DFT results

At the HSE06@PBE level, MgCd₂S₃ (space group Pmn2₁, orthorhombic) shows a theoretical E_gap of 2.51 eV.

At the GGA-PBEsol level, ZrPt₂NiGe₄ (space group Pm, monoclinic) (-2% uniaxial strain along [010]) shows a theoretical E_gap of 0.00 eV.

At the GGA-PBE level, CaFe₂Se₄ (space group I4₁/amd, tetragonal) shows a cell parameter a of 7.266 Å, a c-axis lattice parameter of 11.69 Å, a calculated density of 5.035 g/cm³ and an average nearest-neighbor distance of 2.522 Å.

At the DFT-LDA level, ZrPt₃Se₅Te₃ (space group P3m1, trigonal) (remark: doubtful: it includes the strain energy of another functional's geometry) shows an E_form of -0.61 eV per atom.

At the DFT-LDA level, AuNiO₂ (space group P6₃/mmc, hexagonal) (-1.5% uniaxial strain along [1-100]) shows a N(E) within ~0.2 eV of E_F of 0.627 states/eV per atom, a near-E_F spin polarization of 37.38 % and a maximum local spin moment of 0.365 μB.

At the GGA-PBE level, ordered AlAs₀.₅Sb₀.₅ (space group P3m1, trigonal) (+4.5% uniaxial strain along [1-100], other dimensions held) shows a theoretical E_gap of 0.00 eV.

At the GGA-PBE level, Si₂CGe (space group R3m, rhombohedral) (+1% biaxial strain in the (0001) plane, other dimensions held) (remark: doubtful) shows a strain energy of 1.539 meV atom⁻¹.

According to PET-OMat-S (machine-learned potential), ordered Sn₀.₂₅Ge₀.₇₅ (space group R3m, rhombohedral) (+3% shear strain between [0001] and [1-100]) has a strain energy of 1.915 meV atom⁻¹ and a shear stress component of 0.786 GPa.

According to GGA-PBEsol, Cr₃O (space group P3̄1c, trigonal) (+1.2% uniaxial strain along [0001]) has a N(E) within ~0.4 eV of E_F of 1.134 states/eV per atom and a strain energy of 0.956 meV atom⁻¹.

When unstrained AlSb (F-43m) is measured, the volume is 28.86 Å³/atom (diffraction). According to SevenNet-0 (machine-learned potential), AlSb (space group F-43m) (+3% uniaxial strain along [001]) has an average volume per atom of 30.5 Å³ per atom.

According to GGA-PBEsol, rosiaite-type PbSb₂O₆ (+0.8% biaxial strain in the (10-10) plane) has a directionally averaged hole effective mass (harmonic mean) of 0.679 m_0, a strain energy of 0.884 meV atom⁻¹ and an average in-plane stress (σ_xx + σ_yy)/2 (tensile > 0) of 1.241 GPa.

According to GGA-PBEsol, ZrOs (space group Pm3̄m, cubic) (remark: doubtful) has a mean Fermi velocity ⟨v_F⟩ of 7.165 10⁵ m/s.